Computed values

DFT (PBEsol) gives Fe$_{2}$PtNi$_{9}$ (Cmmm) an atomic volume of 11 Å³/atom.
PET-OMat-S (machine-learned potential) predicts that Ru$_{4}$Rh$_{2}$CoNiAl$_{8}$ (Cmmm) has an atomic volume of 13 Å³/atom.
vdW-DF-C09 predicts that ZrSnGe$_{2}$O$_{8}$ (C222) has an atomic volume of 13 Å³/atom.
DFT (PBEsol) gives Mn$_{2}$Au$_{5}$ (C2/m) an atomic volume of 16 Å³/atom. When Mn2Au5 (C2/m) is measured, the volume is 16.67 Å³/atom (diffraction).
DFT-LDA gives ScNbCo$_{2}$Sb$_{2}$ (R3m) an atomic volume of 17 Å³/atom.
DFT (PBEsol) predicts that ThCr2Si2-type BaPd$_{2}$As$_{2}$ has an atomic volume of 21 Å³/atom.
DFT (r2SCAN) predicts that layered lithium cobalt oxide (R-3m) has an atomic volume of 8 Å³/atom. Experiment gives LiCoO2 (R-3m) a volume of 8.06 Å³/atom (diffraction).
DFT (PBEsol) gives AgIn (P-6m2) an atomic volume of 20 Å³/atom.
DFT (PBEsol) gives TiZrO$_{4}$ (Pc) an atomic volume of 11 Å³/atom.
PET-OMat-S (machine-learned potential) gives HfTiN (Pmn2$_{1}$) an atomic volume of 14 Å³/atom.
DFT (PBE) gives ScGaAlN$_{3}$ (I4mm) an atomic volume of 10 Å³/atom.
DFT (PBEsol) gives ordered Rb$_{0.5}$K$_{1.5}$HgO$_{2}$ (No. 38) an atomic volume of 22 Å³/atom.
DFT (PBEsol) predicts that zirconium germanate (Cmmm) has an atomic volume of 11 Å³/atom. Experimentally, ZrGeO4 (I41/a) has a volume of 10.41 Å³/atom (diffraction).
DFT (PBEsol) predicts that Sn$_{3}$GeSi$_{4}$C$_{8}$ (R3m) has an atomic volume of 13 Å³/atom.
DFT (PBE) predicts that Nb3Te4 (P63/m) has an atomic volume of 26 Å³/atom. When it is measured, the volume is 25.69 Å³/atom (diffraction).
RPBE gives Al$_{4}$As$_{3}$P (P-43m) an atomic volume of 23 Å³/atom.